DFT results

Formula  Space group  System  experimental value  Method  Remark  Result
GaZn2BaSi  I4mm  -  -  TM  doubtful: the cell isn't fully relaxed  V/N 20.3 A^3/atom
rutile molybdenum dioxide  -  under +3.6% shear between [110] and [001]  -  DFT-PBEsol  -  softest optical mode frequency at q = 0 (negative if unstable) 145.0 cm⁻¹
BAl2N3  Cc  +2% biaxial strain in the (100) plane  -  DFT-r2SCAN  -  softest optical mode frequency at q = 0 (negative if unstable) 257.7 cm⁻¹; average high-frequency dielectric constant 4.534; orientationally averaged refractive index in the long-wavelength limit 2.129
Zn2Mg2Sr2Si3Ge  C2  -  -  HSE03  -  N(E) within ~0.2 eV of E_F 0.180 states/eV per atom
AlBP2  R3m  -  -  DFT (LDA)  -  computed bandgap energy 0.52 eV
SrClBr  R-3m  under biaxial strain of +1% in the (11-20) plane, other dimensions fixed  -  DFT-PBEsol  -  computed bandgap energy 4.55 eV
AuCa3N  Pm-3m  -1.2% uniaxial deformation along [001]  unstrained AuCa3N (Pm-3m): volume = 22.42 Å³/atom (diffraction)  optB88-vdW  -  V/N 21.9 A^3/atom
SnNa2GeCl6  R3  -1.5% uniaxial deformation along [1-100]  -  DFT-r2SCAN  -  V/N 30.1 A^3/atom
LiNaK2TeSe  I2_12_12_1  -  -  BEEF-vdW  doubtful: it includes the strain energy of another functional's geometry  heat of formation -1.10 eV per atom
SnPb4S4Se  R-3m  -  -  DFT-r2SCAN  doubtful  hole eff. mass (directional harmonic avg.) 0.121 m_0
Zn5S2Se3  Imm2  -  ZnS0.4Se0.6 (alloy, F-43m): band gap = 2.83 eV (film, optical transmittance)  DFT-HSE06  -  computed bandgap energy 2.68 eV
In2AuPd  P-3m1  (0001) in-plane biaxial strain of -1.5%  -  DFT-PBEsol  -  N(E) within ~0.2 eV of E_F 0.434 states/eV per atom; ⟨v_F⟩ 8.949 10⁵ m/s; E(ε) − E(0) 4.657 meV/atom; mean biaxial stress (tension positive) -2.297 GPa
chalcopyrite CuBS2  -  -  -  PET-OMAD-S (machine-learned potential)  -  modulus of rigidity (Hill average) 63.52 GPa; Hill-averaged Young's modulus 162.3 GPa; stiffness matrix element C11 183.8 GPa; stiffness matrix element C12 95.11 GPa; stiffness matrix element C13 92.55 GPa; stiffness matrix element C33 169.2 GPa
CaPd7  Fm-3m  -  -  HSE12  without LO-TO splitting  maximum zone-center phonon frequency (no LO-TO splitting) 251 cm⁻¹
AgNa2P  Cmcm  -  -  DFT-PBEsol  -  heat of formation -0.33 eV per atom
BaSrAu2P2  Imm2  -  -  DFT (LDA)  -  computed bandgap energy 0.00 eV
CsCuC2  P4/mmm  -  -  HISS+SOC  -  stiffness matrix element C33 259.8 GPa; stiffness matrix element C44 1.10 GPa; Hill-averaged Poisson ratio 0.304
WTiS2Te2  P-6m2  -  -  DFT-r2SCAN  -  maximum local spin moment 0.102 μB
AgNa2Cl3  Immm  -  -  PET-OMat-S+D3(BJ) (machine-learned potential)  -  softest optical mode frequency at q = 0 (negative if unstable) 57.17 cm⁻¹
Li2TeI6  R-3  -  -  PET-OMat-S+D3(BJ) (machine-learned potential)  -  softest optical mode frequency at q = 0 (negative if unstable) 54.62 cm⁻¹
niobium arsenide (NbAs)  P4/nmm  -  NbAs (I41md): resistivity = 281 μΩ cm (polycrystal, 300 K, four-probe)  DFT-PBEsol  -  intrinsic resistivity at 300 K 23.8 micro-ohm cm
MoCrLa2O8  C2  -  -  DFT-PBEsol  -  net spin moment 0.17 μB/atom
tetragonal hafnium oxide  -  (001) in-plane biaxial strain of -1.2%  unstrained HfO2 (monoclinic, P21/c): band gap = 5.7 eV  BEEF-vdW  -  computed bandgap energy 4.84 eV
LuYO3  Pnma  (001) in-plane biaxial strain of +1.5%  -  DFT-PBEsol  -  V/N 13.5 A^3/atom
Pd3Hf  Pm-3m  -  -  DFT (LDA)  -  computed bandgap energy 0.00 eV
wurtzite MgTe  P63mc  +3% biaxial strain in the (0001) plane  -  PBEsol+D3(BJ)  -  E(ε) − E(0) 10.18 meV/atom; mean biaxial stress (tension positive) 1.657 GPa
GeTl2Se2O8  R-3m  -  -  DFT-PBEsol  -  heat of formation -0.79 eV per atom
Co10SiGe  Imm2  -  -  MACE-MPA-0 (machine-learned potential)  -  heat of formation -0.10 eV per atom
Mg4Te3Se  P6_3mc  -  -  PBE0  -  computed bandgap energy 3.84 eV
Ga2Ag2S3Te  C2  under biaxial strain of +1.5% in the (010) plane, other dimensions fixed  -  DFT-r2SCAN  without LO-TO splitting  maximum zone-center phonon frequency (no LO-TO splitting) 327 cm⁻¹
RuCrTa2N2  P4mm  -  -  DFT-r2SCAN  -  V/N 11.5 A^3/atom
Al4GaP2N3  C2  -  -  PBEsol+D3(BJ)  doubtful: it includes the strain energy of another functional's geometry  heat of formation -0.87 eV per atom